Computed values

formula; space group; system; experiment; method; result
Y3PdCu2; P4/mmm; -; -; DFT-PBEsol; "density of states within about 0.2 eV of the Fermi energy 0.744 states/eV per atom; G_VRH 35.57 GPa; Hill Young's modulus E_H 93.55 GPa; c11 126.7 GPa; c12 66.71 GPa; c13 61.22 GPa"
MgSc2Zr; P4mm; -; -; DFT-HSE06; "density of states within about 0.2 eV of the Fermi energy 0.666 states/eV per atom; mean magnitude of the group velocity on the Fermi surface 3.281 10⁵ m/s"
Pt5Cu4; I4/mmm; -; -; DFT-HSE06; density of states within about 0.2 eV of the Fermi energy 0.452 states/eV per atom
Cr2InB; P63/mmc; -; -; DFT-r2SCAN; "density of states within about 0.2 eV of the Fermi energy 0.501 states/eV per atom; spin polarization near the Fermi level 30.69 %; maximum local spin moment 1.431 μB"
D022 TaNi3; I4/mmm; -; -; DFT-PBEsol; "density of states within about 0.2 eV of the Fermi energy 0.374 states/eV per atom; mean magnitude of the group velocity on the Fermi surface 4.381 10⁵ m/s; direction-averaged ω_p 4.306 eV; intraband plasma frequency ω_p (E ∥ ab) 4.512 eV; c-axis Drude plasma frequency 3.862 eV; ⟨ρλ⟩ (orientational average) 13.12 10⁻¹⁶ Ω m²"
Ta3Nb2Ag; P4/mmm; -; -; AM05; density of states within about 0.2 eV of the Fermi energy 0.930 states/eV per atom
ZrPd2Zn; P63/mmc; -; -; optB88-vdW; density of states within about 0.2 eV of the Fermi energy 0.535 states/eV per atom
rutile TaO2; P42/mnm; -; -; DFT-r2SCAN; density of states within about 0.2 eV of the Fermi energy 0.376 states/eV per atom
HfNbZn2; Fm-3m; -; -; rSCAN; "density of states within about 0.2 eV of the Fermi energy 0.964 states/eV per atom; mean magnitude of the group velocity on the Fermi surface 2.629 10⁵ m/s"
Ca2RhPt3; R-3m; [1-100]–[0001] shear strain: +2.25%; -; rev-vdW-DF2; "density of states within about 0.2 eV of the Fermi energy 0.422 states/eV per atom; strain energy per atom 1.850 meV atom⁻¹; τ 1.438 GPa"
Hf3Se2; I4/mmm; -; -; HSE06+D3(BJ); "density of states within about 0.2 eV of the Fermi energy 0.259 states/eV per atom; G_VRH 75.85 GPa; Hill Young's modulus E_H 182.1 GPa; c11 235.3 GPa; c12 115.0 GPa; c13 53.09 GPa"
RuRh2Pt; I-4m2; uniaxially strained by +0.5% along [001]; -; DFT-r2SCAN; "density of states within about 0.2 eV of the Fermi energy 1.166 states/eV per atom; mean magnitude of the group velocity on the Fermi surface 4.619 10⁵ m/s; strain energy per atom 0.320 meV atom⁻¹; stress along the uniaxial loading direction (positive for tension) 1.620 GPa"
hcp nickel; P63/mmc; -; Ni (Fm-3m): ordered moment 0.6 μB (for Ni, reduced to saturation at 0 K); BLYP; "density of states within about 0.2 eV of the Fermi energy 2.182 states/eV per atom; mean magnitude of the group velocity on the Fermi surface 1.835 10⁵ m/s; spin polarization near the Fermi level -84.38 %; maximum local spin moment 0.652 μB"
Zr2CN; Pmma; -; -; DFT (LDA); density of states within about 0.2 eV of the Fermi energy 0.393 states/eV per atom
HfTiSi; I4/mmm; -; -; optB88-vdW; density of states within about 0.2 eV of the Fermi energy 0.911 states/eV per atom
LaGaSi; P-6m2; -; -; DFT-r2SCAN; "density of states within about 0.2 eV of the Fermi energy 0.294 states/eV per atom; c-axis Drude plasma frequency 2.561 eV; ⟨ρλ⟩ (orientational average) 33.01 10⁻¹⁶ Ω m²; ρλ figure of merit for basal-plane transport 29.47 10⁻¹⁶ Ω m²; product of resistivity and electron mean free path along the c direction 43.43 10⁻¹⁶ Ω m²"
Zr3CN2; Cm; using the Nb3CN2 cell parameters; -; TPSS; density of states within about 0.2 eV of the Fermi energy 0.502 states/eV per atom
VMoPt4; Pmmm; -; -; HISS; density of states within about 0.2 eV of the Fermi energy 0.407 states/eV per atom
Si7C; P-4m2; (110) plane strained biaxially by -2.4%, remaining dimensions unchanged; -; mBEEF; "density of states within about 0.2 eV of the Fermi energy 0.028 states/eV per atom; strain energy per atom 17.77 meV atom⁻¹; mean biaxial stress (tension positive) -7.154 GPa"
Sn2P2TeSe; Imm2; -; -; MS2; density of states within about 0.2 eV of the Fermi energy 0.422 states/eV per atom
PdNiO2; R-3m; -; -; DFT-r2SCAN; "density of states within about 0.2 eV of the Fermi energy 0.583 states/eV per atom; mean magnitude of the group velocity on the Fermi surface 3.098 10⁵ m/s"
ZrAl2 (zirconium dialuminide); P6/mmm; uniaxially strained by -4.5% along [1-100]; -; WC; "density of states within about 0.2 eV of the Fermi energy 0.373 states/eV per atom; mean magnitude of the group velocity on the Fermi surface 6.417 10⁵ m/s"
TaMoCo6; P4/mmm; -; -; r2SCAN+rVV10; density of states within about 0.2 eV of the Fermi energy 0.848 states/eV per atom
HfAl7; Fm-3m; -; -; DFT (LDA); density of states within about 0.2 eV of the Fermi energy 0.538 states/eV per atom